r²SCAN run on MoAs2 (C2/m, no. 12), shear strain of +3.6% between the [001] and [010] directions finished: density of states within about 0.2 eV of the Fermi level = 0.319 states/eV per atom, energy relative to the unstrained cell = 5.146 meV/atom, shear stress = 2.688 GPa
WC run on TiVO4 (Cmmm, no. 65), -3% uniaxial deformation along [010] finished: density of states within about 0.2 eV of the Fermi level = 0.589 states/eV per atom, spin polarisation near the Fermi level = 99.85 %, largest spin moment on one atom = 0.847 μB
SevenNet-0 (machine-learned potential) run on Ge2ZrHfO6 (P4/mmm) finished: lowest optical phonon at the zone centre (negative if imaginary) = -292.5 cm⁻¹
PBE run on Al2AsP (P-4m2), -1.5% uniaxial strain along [110] finished: lattice constant a = 3.952 Å, lattice constant c = 5.644 Å, density = 3.012 g/cm³, mean distance to the nearest neighbour = 2.414 Å, shortest distance from Al to its first shell of neighbours = 2.399 Å, longest distance from Al to its first shell of neighbours = 2.458 Å
PET-OMat-S (machine-learned potential) run on ordered In0.5Al0.5P0.5Sb0.5 (Pmm2, no. 25), +1.2% uniaxial deformation along [001] finished: lowest optical phonon at the zone centre (negative if imaginary) = 65.25 cm⁻¹
PBE run on AgSrLaTeO6 (F-43m) finished: lattice constant a = 8.368 Å, density = 6.324 g/cm³, mean distance to the nearest neighbour = 2.175 Å
PBE run on FeNiSi2O6 (R-3, no. 148) finished: density of states within about 0.2 eV of the Fermi level = 0.478 states/eV per atom, spin polarisation near the Fermi level = -100 %, largest spin moment on one atom = 3.713 μB
LDA run on NaCuO (I4/mmm, no. 139), +1% equibiaxial strain in (001) finished: volume = 14.4 Å³/atom [lab value: unstrained NaCuO (I4/mmm): volume = 15.27 Å³/atom (diffraction)]